Simulation summary

Compound & Space group & System & expt. & Functional & Result \\
\hline
NaMoO$_2$ & R-3m & non-spin-polarized & - & r2SCAN & calculated VBM–CBM gap 0.00 eV \\
Co$_3$Mn$_7$O$_{16}$ & Pm & - & - & r2SCAN+U & D$_{calc}$ 5.09 g/cm³; E$_{compound}$ − E$_{competing}$ phases -4 meV atom⁻¹ \\
ThCoAl$_2$Ge & I4mm & - & - & r2SCAN & D$_{calc}$ 7.64 g/cm³; E$_{compound}$ − E$_{competing}$ phases 29 meV atom⁻¹; cohesive energy of the solid 4.94 eV/atom; density of states at the Fermi energy 0.31 per eV per atom \\
NiTcO3 & R3 & - & - & r2SCAN+U & calculated minimum direct energy gap 1.65 eV \\
NbO (niobium monoxide) & Pm-3m & element: Li & - & derived from the filling of voids (the only filling that fitted) & Li insertion capacity 80 mAh/g \\
GdPdAu6 & Fm-3m & - & - & r2SCAN & E$_f$ -0.27 eV/atom \\
alpha-gallium phosphate & - & - & volume 12.60 Å³/atom (173 K, diffraction) & r2SCAN & atomic volume 12.8 Å³ per atom \\
(1 1 0)-oriented ZrCu$_2$Cd surface & Fm-3m & - & - & r2SCAN & work function Φ 4.08 eV \\
CoZnH$_3$ & Pm-3m & - & - & r2SCAN linear response, mean field & mean-field Néel temperature T_N from linear-response theory 1162 K \\
ZnPt(CN)$_2$ & Cmcm & - & - & r2SCAN & net magnetic moment μ 0.00 μB/atom \\
SbF$_5$ (antimony pentafluoride) & C2/m & - & - & r2SCAN+D4 & net magnetic moment μ 0.00 μB/atom \\
CsCoAlO$_4$ & Pna2$_1$ & - & - & r2SCAN & net magnetic moment μ 0.00 μB/atom \\